Calculated properties

Calculations on B2 CuPd (space group Pm-3m, #221) with GGA-PBEsol yield an electron-phonon coupling parameter of 0.114 and an electron mean free path (EMFP) at 300 K of 27.32 nm.
Calculations on IrSn₂ (space group Fm-3m, #225) with r²SCAN yield an electron-phonon coupling parameter of 0.479 and an electron mean free path (EMFP) at 300 K of 8.862 nm.
With GGA-PBEsol, we obtain for rock-salt ScAs (space group Fm-3m, #225) (P = 2 GPa) an electron-phonon coupling parameter of 0.116 and an electron mean free path (EMFP) at 300 K of 28.84 nm.
Calculations on rock-salt YS (space group Fm-3m, #225) with r²SCAN yield an electron-phonon coupling parameter of 0.742 and an electron mean free path (EMFP) at 300 K of 4.030 nm.
Calculations on Pt (+4.5% uniaxial deformation along [110], cell otherwise fixed) with r²SCAN yield an electron-phonon coupling parameter of 0.904 and an electron mean free path (EMFP) at 300 K of 4.061 nm. In the lab, unstrained Pt (Fm-3m) shows an electron–phonon coupling constant of 0.6 (empirical, from tunnelling, Tc and specific heat).
Calculations on fluorite-type CoSi2 (space group Fm-3m) (at 4 GPa) with GGA-PBEsol yield an electron-phonon coupling parameter of 0.365 and an electron mean free path (EMFP) at 300 K of 11.42 nm.
With GGA-PBEsol, we obtain for body-centered cubic Na (under +2.25% shear between [110] and [001]) an electron-phonon coupling parameter of 0.183 and an electron mean free path (EMFP) at 300 K of 38.71 nm. Experiment gives unstrained Na (Im-3m) an electron–phonon coupling constant of 0.16 (empirical, from tunnelling, Tc and specific heat).
Calculations on TiAgAl2 (space group P-6m2) with GGA-PBEsol (remark: doubtful) yield an electron-phonon coupling parameter of 0.341.
Calculations on ZnIn₂ (space group Fm-3m, #225) (fixed AuIn₂ cell) with GGA-PBEsol yield an electron-phonon coupling parameter of 0.572 and an electron mean free path (EMFP) at 300 K of 10.79 nm.
Calculations on MoCo₂Al (space group P4/mmm, #123) with GGA-PBEsol (remark: doubtful) yield an electron-phonon coupling parameter of 0.173.
Calculations on B2 CuZn with GGA-PBEsol yield an electron-phonon coupling parameter of 0.317 and an electron mean free path (EMFP) at 300 K of 16.60 nm.
Calculations on rock-salt ScS (space group Fm-3m) with r²SCAN yield an electron-phonon coupling parameter of 0.914 and an electron mean free path (EMFP) at 300 K of 2.607 nm. Measurements on it find an electron–phonon coupling constant of 0.61 (rocksalt, ceramic, by McMillan's formula, specific heat with McMillan formula).